Compound	Symmetry	System	Functional	Remark	Result	experimental value
Te	Pm-3m, #221	at 1.5 GPa	HSE12s	-	density of states within about 0.2 eV of the Fermi level 0.467 states/eV per atom; mean Fermi velocity 18.34 10⁵ m/s	-
MgCdHgS3	Imm2	-	B3PW91	-	calculated band gap 2.3 eV	-
CaTiIrAl	F-43m, #216	-	B1WC	-	calculated smallest direct gap 1.848 eV; shear modulus (Hill average) 56.44 GPa; Young's modulus (Hill average) 149.2 GPa; elastic constant C11 213.5 GPa; elastic constant C12 101.9 GPa; elastic constant C44 56.86 GPa	-
FePdCu2	I-4m2	-	EAM (force field)	-	lowest optical phonon at the zone centre (negative if imaginary) 144.7 cm⁻¹	-
Ga3AlPAs3	Pmm2, #25	-3% uniaxial strain along [100]	DFT-PBEsol	-	energy relative to the unstrained cell 7.820 meV/atom; uniaxial stress, positive in tension -3.768 GPa	-
CdPbMg2O4	Pmm2, #25	-	DFT-r2SCAN	-	calculated band gap 1.5 eV	-
YCr4Cu3O12	Im-3, #204	-	SevenNet-l3i5 (machine-learned potential)	without LO-TO splitting	highest zone-center phonon frequency 527 cm-1	-
HfNb2In	P4/mmm, #123	-	SCAN	-	calculated band gap 0.0 eV	-
Cs2YScO4	P-3m1, #164	-	DFT-r2SCAN	-	calculated smallest direct gap 3.452 eV	-
AuCu2Ag	P4/mmm, #123	-	DFT-r2SCAN	-	density of states within about 0.2 eV of the Fermi level 0.254 states/eV per atom; mean Fermi velocity 9.320 10⁵ m/s; shear modulus (Hill average) 38.09 GPa; Young's modulus (Hill average) 105.0 GPa; elastic constant C11 190.1 GPa; elastic constant C12 111.1 GPa	-
PtTl2F6	P-3m1, #164	-	DFT-r2SCAN	-	reflectance at 589 nm 12.41 %; refractive index at 589 nm 2.087; extinction coefficient at 589 nm 0.000; refractive index at 193 nm 2.345	-
In4GaScN6	Pmm2, #25	-	vdW-DF	-	calculated smallest direct gap 0.726 eV	-
AuAlTeSe	P4mm, #99	-	TPSS	-	volume 22 Å³/atom	-
AlB2-type ZrB2	P6/mmm	-2% uniaxial strain along [0001]	DFT-r2SCAN	-	volume 10 Å³/atom	unstrained ZrB2 (P6/mmm): volume = 10.18 Å³/atom (diffraction)
VBr3	C2/m, #12	on the lattice of VCl3	rVV10	-	net magnetic moment 0.5 μB/atom	-
Sr3Sb2O8	R-3m, #166	-1% biaxial strain in the (0001) plane	GW (G0W0 from r2SCAN)	-	calculated band gap 5.1 eV	-
RaCrS2	P4/nmm, #129	-	DFT (LDA)	-	lowest optical phonon at the zone centre (negative if imaginary) 43.52 cm⁻¹	-
NaAlS2	P-3m1, #164	-	DFT (LDA)	-	elastic constant C13 25.05 GPa; elastic constant C33 124.4 GPa; elastic constant C44 32.33 GPa; Poisson's ratio (Hill average) 0.240; longitudinal speed of sound in a polycrystal 6.745 km/s; transverse speed of sound in a polycrystal 3.945 km/s	-
PbLaFeSnO6	Pc, #7	-	r2SCAN+rVV10	not the ground state	mean electron effective mass 1.55 m_e	-
NiFe2TiO6	R3, #146	-	PET-OMat-S (machine-learned potential)	without LO-TO splitting	highest zone-center phonon frequency 663 cm-1	-
Cd3ZnSTe3	R3m, #160	-	DFT-r2SCAN	-	hole mass (harmonic mean over directions) 0.229 m_e; median energy of the optical transitions 4.807 eV	-
Cs2CuBrCl6	I4/mmm, #139	+3% shear strain between [001] and [100]	DFT-PBEsol	-	hole mass (harmonic mean over directions) 0.661 m_e; energy relative to the unstrained cell 0.387 meV/atom; shear stress 0.142 GPa	-
In2GaBP4	Aem2	-	DFT-r2SCAN	-	energy relative to the Pmm2 order -35.76 meV/atom	-
ScPdGa	P63/mmc, #194	-	LDA (VWN)	-	density of states within about 0.2 eV of the Fermi level 0.463 states/eV per atom	-